Mo$_3$WS$_8$ (Imm2), +1.5% biaxial strain parallel to (010)
functional: PBE+D3(BJ)
remark: doubtful
conduction-band effective mass: 0.64 m_0

TaFeSr$_2$O$_6$ (P4/mmm), +6.75% shear, axes [100] and [001]
functional: PBEsol
N(E) within ~0.2 eV of E$_F$: 0.265 states/eV per atom
spin polarisation in the vicinity of the Fermi level: -42.66 %
largest on-site spin moment: 3.035 μ_B
energy difference ΔE with respect to the unstrained lattice: 14.75 meV atom⁻¹
σ$_{shear}$: 5.702 GPa

B2 CuTi (Pm$\bar{3}$m)
functional: PBE
heat of formation: -0.05 eV atom⁻¹
experimental value: CuTi (P4/nmm): formation enthalpy -19.2 kJ/mol (powder, high-temperature calorimetry)

W$_4$S$_7$Se (P3m1), uniaxial strain ε = +2.4% along [1$\bar{1}$00]
functional: PET-OMat-S+D3(BJ) (machine-learned potential)
volume: 18.2 A^3/atom

RuIrCl$_6$, 2D sheet, uniaxial ε = +2% along the shortest lattice translation
functional: LDA (VWN)
N(E) within ~0.2 eV of E$_F$: 0.896 states/eV per atom
spin polarisation in the vicinity of the Fermi level: -83.91 %
largest on-site spin moment: 0.581 μ_B

NbTa$_2$VO$_8$ (Cmm2)
functional: LAK
remark: doubtful: it includes the strain energy of another functional's geometry
heat of formation: -3.02 eV atom⁻¹

Ga$_4$Ag (P$\bar{6}$m2)
functional: PBEsol
N(E) within ~0.2 eV of E$_F$: 0.330 states/eV per atom

Zn$_3$CdO$_4$ (Cm), +1.5% biaxial strain parallel to (001)
functional: SevenNet-l3i5 (machine-learned potential)
energy difference ΔE with respect to the unstrained lattice: 2.713 meV atom⁻¹
⟨σ$_∥$⟩ (tension positive): 2.167 GPa

vanadium(III) oxybromide, 2D sheet, in the unit cell of TiOBr
functional: r2SCAN
E$_{vac}$ − E$_{VBM}$: 5.82 eV

ZrGe$_2$SiO$_8$ (Cmmm)
functional: PBEsol
remark: without LO-TO splitting
ω$_{max}$(Γ): 841 cm^-1

Al$_2$Ga$_3$ScN$_6$ (Cm), uniaxial strain ε = -0.75% along [100]
functional: PET-OMAD-S (machine-learned potential)
volume: 11.5 A^3/atom

Ta$_2$HfSrO$_8$ (Cm), +0.75% biaxial strain parallel to (001)
functional: PBEsol
conduction-band effective mass: 1.09 m_0

NaRbCO$_3$ (P3m1), uniaxial strain ε = -0.5% along [0001]
functional: HSE06@PBE
calculated energy gap: 4.74 eV

wurtzite cadmium sulfide (P6$_3$mc)
functional: r2SCAN
lattice parameter along the a axis: 4.168 Å
c-axis lattice parameter: 6.773 Å
D$_{calc}$: 4.709 g/cm³
⟨d$_{NN}$⟩: 2.547 Å
experimental value: a = 4.135 Å (300 K), density 4.82 g/cm³ (greenockite, hexagonal)

Ni$_4$CoSi$_{10}$ (Immm), -2% biaxial strain parallel to (100)
functional: PET-OMat-S (machine-learned potential)
energy difference ΔE with respect to the unstrained lattice: 7.519 meV atom⁻¹
⟨σ$_∥$⟩ (tension positive): -4.749 GPa

Ga$_2$InN$_3$ (Cm), uniaxial strain ε = -3% along [010]
functional: PBEsol
maximum distance from In to its first-shell neighbors: 2.156 Å
average transverse strain: 0.783 %